Calculated properties

Within r2SCAN, scheelite-type lutetium orthovanadate (space group I4_1/a) is found to have a r2SCAN-BTE κl ∥ a at 300 K of 6.73 W/(m K), a BTE-calculated b-direction phonon thermal conductivity κph at 300 K in r2SCAN of 6.73 W/(m K), a lattice thermal conductivity along the c axis at 300 K (BTE, r2SCAN) of 5.42 W/(m K), a phonon mean free path at which the normalized cumulative κL reaches 0.5 (BTE with r2SCAN, T = 300 K) of 34.2 nm, a directionally averaged lattice thermal conductivity κl at 300 K for a monoisotopic composition (Peierls–Boltzmann equation, r2SCAN) of 6.30 W/(m K) and a four-phonon scattering fraction for heat-carrying modes at 300 K from the Boltzmann transport equation with r2SCAN of 2.8 %. In experiments on LuVO4 (I41/amd), the thermal conductivity is 8 W/(m K) (single crystal, along c, undoped, approximate literature average).
Within Boltzmann equation in r2SCAN, Mg2SnGeN4 (space group Pmn21) is found to have a Wigner coherence term as a fraction of the total lattice thermal conductivity at 300 K (r2SCAN, Boltzmann transport) of 0.33 %, a κL anisotropy (max/min) at 300 K from the r²SCAN phonon BTE of 1.40, a lattice thermal conductivity along the least conductive direction at 300 K (BTE, r2SCAN) of 42.19 W/(m K), a ⟨Γ/ω⟩ (phonon BTE, r2SCAN, 300 K) of 0.39 % and an average lattice thermal conductivity at 300 K (r2SCAN) of 52.0 W/(m K).
Within PBE0, magnesia (MgO) (space group Pm-3m) (remark: without LO-TO splitting) is found to have a maximum zone-center phonon frequency (no LO-TO splitting) of 122 cm⁻¹. In experiments on MgO (rocksalt, Fm-3m), the highest zone-centre phonon is 396 cm⁻¹ (single crystal, 300 K, infrared spectroscopic ellipsometry).
ZrTiN (space group Cmmm) was studied in r2SCAN, where its cell volume per atom equals 14.2 Å^3/atom.
thortveitite (Sc2Si2O7) (space group C2/m) was studied in HSE06, of the electrons alone, at long wavelengths, where its birefringence δ equals 0.062 and its n equals 1.778. In experiments on Sc2Si2O7 (C2/m), the refractive index is 1.809 (thortveitite, single crystal, at 589 nm, greatest principal value).
the Cu10In7 (001) surface (space group C2/m) was studied in r2SCAN, where its electron work function equals 4.26 eV.
Within vdW-DF-cx, InGeTe3 (space group R-3) is found to have a magnetic moment of 0.00 μ_B/atom.
Within r2SCAN with the gap of HSE06, with independent particles, K4HgAs2 (space group R-3m) is found to have a 193 nm k value of the film of 1.45 and a n (film, λ = 193 nm) of 1.21.